{"compound": "orthorhombic ordered Cd0.5Zn0.5O", "space_group": "#26", "system": "+1% [001] uniaxial strain", "method": "RPBE", "volume [Å³/atom]": 15.0}
{"compound": "monoclinic HfMoAs2O2", "space_group": "#12", "method": "PBEsol", "volume [Å³/atom]": 15.9}
{"compound": "monoclinic ZrTi2PdSi4", "space_group": "#6", "system": "+1.5% [010] uniaxial strain", "method": "PET-MAD-S 1.6 (machine-learned potential)", "volume [Å³/atom]": 15.9}
{"compound": "W2NbC3", "space_group": "Immm", "method": "PET-OMAD-S (machine-learned potential)", "volume [Å³/atom]": 10.5}
{"compound": "stannite-type CuZn2InSe4", "method": "PET-MAD-S 1.6+D3(BJ) (machine-learned potential)", "volume [Å³/atom]": 23.2}
{"compound": "cubic tungsten triselenide (WSe3)", "space_group": "#221", "method": "PBE", "volume [Å³/atom]": 30.3}
{"compound": "O3-sodium cobalt oxide", "space_group": "#166", "system": "-1.5% [0001] uniaxial strain", "method": "PET-MAD-S 1.6 (machine-learned potential)", "volume [Å³/atom]": 9.2}
{"compound": "Ga7P4As3", "space_group": "R3", "system": "+0.5% biaxial strain in the (0001) plane", "method": "PET-MAD-S 1.6 (machine-learned potential)", "volume [Å³/atom]": 21.5}
{"compound": "monoclinic ordered LiTa0.5Nb0.5O3", "space_group": "#5", "system": "-2.25% (001) biaxial strain", "method": "LDA", "volume [Å³/atom]": 10.9}
{"compound": "hexagonal LaPd5", "space_group": "#191", "system": "+1.5% (0001) biaxial strain", "measured": "unstrained LaPd5 (P6/mmm): volume 17.97 Å³/atom (diffraction)", "method": "SCAN", "volume [Å³/atom]": 18.5}
{"compound": "orthorhombic PtNiSi2", "space_group": "#26", "system": "-2.4% (100) biaxial strain", "method": "PBE", "volume [Å³/atom]": 13.5}
{"compound": "tetragonal calcium acetylide", "measured": "CaC2 (P-1): volume 16.32 Å³/atom (diffraction)", "method": "PBEsol", "volume [Å³/atom]": 15.4}
{"compound": "h-boron nitride", "space_group": "#194", "system": "-1.2% (0001) biaxial strain", "measured": "unstrained BN (P63/mmc): volume 9.04 Å³/atom (diffraction)", "method": "vdW-DF-cx", "volume [Å³/atom]": 8.4}
{"compound": "cubic niobium stannide (Nb3Sn)", "space_group": "#221", "system": "at p = 3 GPa", "measured": "Nb3Sn (Pm-3n) at ambient pressure: volume 18.49 Å³/atom (diffraction)", "method": "PET-MAD-S 1.6 (machine-learned potential)", "volume [Å³/atom]": 18.4}
{"compound": "AuCd3", "space_group": "Pm-3m", "system": "+0.8% biaxial strain in the (001) plane", "measured": "unstrained AuCd3 (P63cm): volume 20.38 Å³/atom (diffraction)", "method": "PBEsol", "volume [Å³/atom]": 19.2}
{"compound": "awaruite (Ni3Fe)", "system": "+2% (001) biaxial strain", "measured": "unstrained Ni3Fe (Pm-3m): volume 11.14 Å³/atom (diffraction)", "method": "rev-vdW-DF2", "volume [Å³/atom]": 11.0}
{"compound": "Sc5C3N", "space_group": "P63mc", "method": "MACE-MPA-0 (machine-learned potential)", "volume [Å³/atom]": 15.2}
{"compound": "hexagonal NaSnP", "space_group": "#186", "method": "r2SCAN", "volume [Å³/atom]": 25.6}
{"compound": "hexagonal Hf9MoCr3Mn", "space_group": "#194", "method": "PBE", "volume [Å³/atom]": 18.6}
{"compound": "monoclinic ordered Hf0.125Ti0.875Si", "space_group": "#6", "system": "-1.5% (001) biaxial strain", "method": "PET-OMat-S (machine-learned potential)", "volume [Å³/atom]": 15.0}
{"compound": "monoclinic ordered NbSe0.25Te1.75", "space_group": "#6", "method": "PBE+D3(BJ)", "volume [Å³/atom]": 24.8}
{"compound": "vacancy-ordered double perovskite rubidium hexabromostannate", "space_group": "#225", "system": "at p = 4 GPa", "method": "LAK", "volume [Å³/atom]": 29.6}
{"compound": "cubic tantalum metal (Ta)", "space_group": "#229", "measured": "volume 18.01 Å³/atom (diffraction)", "method": "PBE", "volume [Å³/atom]": 18.2}
{"compound": "rhombohedral Au4InSn", "space_group": "#146", "method": "PET-OMat-S (machine-learned potential)", "volume [Å³/atom]": 20.6}